{"compound": "zinc monoselenide (ZnSe)", "space_group": "P6_422, hexagonal", "method": "PBE+D3(BJ)", "volume [Å³ per atom]": 20.5, "measured": "ZnSe (F-43m): volume = 22.55 Å³/atom (diffraction)"}
{"compound": "PbMgSSe", "space_group": "R3m", "method": "PET-OMAD-S (machine-learned potential)", "volume [Å³ per atom]": 29.3}
{"compound": "Ta2SrBaO6", "space_group": "Amm2, orthorhombic", "system": "+0.8% uniaxial strain along [100]", "method": "DFT (PBEsol)", "volume [Å³ per atom]": 13.3}
{"compound": "MoW2", "space_group": "P-3m1, trigonal", "system": "-0.75% biaxial strain in the (0001) plane", "method": "EAM (force field)", "volume [Å³ per atom]": 15.7}